Crystal  Symmetry  System  expt.  Method  Remark  Result
Ga4AlP5  R3m  (11-20) surface, 7.7 Å film  -  r2SCAN  -  ionization potential 5.7 eV
hcp palladium  -  (10-10) face, 7.1-Å-thick slab  -  PBEsol  doubtful: the cells may differ in a second way, such as a distortion that only some of them made, so their differences needn't come from the stated change  density of states within about 0.2 eV of the Fermi level 1.994 states/eV per atom
tungsten mononitride  P6_3mc  (10-10) face, 5.0-Å-thick slab  -  PBEsol  doubtful  density of states within about 0.4 eV of the Fermi level 0.800 states/eV per atom
rhombohedral chromium tribromide  -  -  volume 25.74 Å³/atom (diffraction)  rev-vdW-DF2  -  volume 26 Å³ per atom
rammelsbergite (nickel diarsenide)  -  (0 0 1) face, 8.8-Å-thick slab  -  PBEsol  -  surface energy 1.2 J/m²
In2S3  R-3c  (0001) surface, 11.9 Å film  -  PET-OMAD-S (machine-learned potential)  -  surface energy 0.2 J/m²
AgYSi  P-62m  (10-10) face, 12.0-Å-thick slab  -  PBE  doubtful: it includes the strain energy of another functional's geometry  surface energy 1.5 J/m²
Hf2ZrC3  Immm  (001) surface, 14.7 Å film  -  PBE  doubtful: it includes the strain energy of another functional's geometry  surface energy 3.7 J/m²